Calculated properties

Calculations on brownmillerite Ca2MnAlO5 with r2SCAN+U yield a maximum local magnetic moment of 3.37 μ_B, a net magnetization of 0.43 T, a magnitude of the spin polarization at the Fermi level of 100 % and an energetic preference for ferromagnetism over the lowest-lying alternative ordering of 4 meV per magnetic atom.
Calculations on Ba2Au3P2I (R-3m) with PBE yield a formation energy per atom of -0.87 eV/atom.
Calculations on Tl5AsS4 (Cmc21) with PBEsol yield a total magnetic moment per atom of 0.00 μ_B/atom.
With PBE, we obtain for NbVRuAl (F-43m) a ρ_calc of 7.42 g/cm^3, a formation energy with respect to competing phases of 68 meV atom⁻¹, an energy of cohesion of 6.00 eV/atom and a density of states at the Fermi level of 0.26 per eV per atom.
With r2SCAN, we obtain for Ni4AlAs2 (P42/mnm) a theoretical band-gap energy of 0.00 eV.
With r2SCAN, we obtain for KCeGa8 (P4/mmm) a maximum local magnetic moment of 1.05 μ_B, a net magnetization of 0.06 T, a magnitude of the spin polarization at the Fermi level of 1 % and an energetic preference for ferromagnetism over the lowest-lying alternative ordering of 72 meV per magnetic atom.
Calculations on Mg5Ir2Pt (I41/amd) (compare: mixture) with PBEsol against the same mixture yield a formation energy with respect to competing phases (PBEsol) of 45 meV atom⁻¹.
Calculations on Mn5Fe2S8 (Amm2) with r2SCAN yield a formation energy per atom of -0.91 eV/atom.
Calculations on RbB2O3F (P321) with r2SCAN yield an elastic shear modulus of 28 GPa and an E of 70 GPa.
With r2SCAN, we obtain for HfTi2NbGe (I4/mmm) a total magnetic moment per atom of 0.33 μ_B/atom.
With r2SCAN+rVV10, we obtain for alpha-SrTa2O6 a total magnetic moment per atom of 0.00 μ_B/atom.
Calculations on Cs2ZrF6 (P63mc) with r2SCAN yield a total magnetic moment per atom of 0.00 μ_B/atom.
With r2SCAN, we obtain for Mn2CoSb (Cmcm) a total magnetic moment per atom of 2.23 μ_B/atom. When Mn2CoSb (F-43m) is measured, the saturation moment per atom is 0.98 μB (polycrystal, 5 K, SQUID).
With RPBE, we obtain for LaCo3Ni2 (P6/mmm) (compare: mixture) a volume calculated with the RPBE functional of 14.95 A^3/atom, a RPBE enthalpy of formation ΔH_f at 0 K of -0.108 eV/atom and a highest RPBE on-site magnetic moment of 1.61 μ_B.
Calculations on Rb3ZnP2H (Cm) (start: HSE06) with G0W0@HSE06 yield a minimum direct G0W0 band gap (HSE06 starting point) of 2.95 eV and an excess of the smallest direct quasiparticle bandgap over the fundamental one in one-shot GW from HSE06 of 0.16 eV.
With r2SCAN, we obtain for NaMgAlF6 (Cm) a theoretical smallest valence-to-conduction band separation at the same k-point of 8.19 eV.
With r2SCAN, we obtain for Nb2NiOs5 (Pmmn) an average volume per atom of 14.5 A^3/atom.
With r2SCAN, we obtain for elpasolite Cs2KAlF6 a formation energy per atom of -3.46 eV/atom.
With PBEsol+U+V (U and V by linear response), we obtain for PtVO4 (I41md) (element: V) a largest atomic magnetic moment from PBEsol+U+V of 0.87 μ_B.
Calculations on CrNbVO6 (P42nm) with r2SCAN+U yield a ρ_calc of 5.13 g/cm^3 and a formation energy with respect to competing phases of 6 meV atom⁻¹.
Calculations on WSe3Br6 (P-3) with r2SCAN+rVV10 yield an average volume per atom of 32.0 A^3/atom.
Calculations on ZnBe3ReN5 (P21) with r2SCAN+rVV10 yield a formation energy per atom of -0.64 eV/atom.
Calculations on TlCrO3 (P6322) with r2SCAN+U yield a ρ_calc of 8.08 g/cm^3 and a formation energy with respect to competing phases of 135 meV atom⁻¹.
Calculations on NaGdSe2 (R-3m) with r2SCAN+rVV10 yield a ρ_calc of 5.47 g/cm^3, a formation energy with respect to competing phases of -131 meV atom⁻¹ and an energy of cohesion of 4.66 eV/atom.
Calculations on VPO4·H2O (C2/c) with r2SCAN+U yield a maximum local magnetic moment of 1.53 μ_B, a net magnetization of 0.27 T and an energetic preference for ferromagnetism over the lowest-lying alternative ordering of 1 meV per magnetic atom.
With r2SCAN, we obtain for Ca2Hg3Tl3 (Pn-3m) a total magnetic moment per atom of 0.00 μ_B/atom.
With r2SCAN, we obtain for CuIrS4 (P21/c) a ρ_calc of 6.75 g/cm^3, an energy of cohesion of 4.14 eV/atom and a density of states at the Fermi level of 0.20 per eV per atom.
Calculations on LiMgVF7 (P1) (element: Li) with r2SCAN+U yield an E_hull after complete Li extraction of 62 meV atom⁻¹.
Calculations on Mn5Ge3N8 (P2221) with r2SCAN yield a ρ_calc of 5.42 g/cm^3, a formation energy with respect to competing phases of 43 meV atom⁻¹, an energy of cohesion of 4.54 eV/atom and a density of states at the Fermi level of 0.12 per eV per atom.
With r2SCAN, we obtain for Li2Mn2OTe2 (I4/mmm) a total magnetic moment per atom of 0.00 μ_B/atom.
With PBE, we obtain for Ti3Co5Al3 (P3m1) a total magnetic moment per atom of 0.00 μ_B/atom.
With LDA, we obtain for YFeI (P63/mmc) (compare: elements) a volume V calculated within the local density approximation (LDA) of 24.30 A^3/atom, a formation energy in the local density approximation of -0.719 eV/atom and a largest magnetic moment on any atom from DFT-LDA of 0.89 μ_B.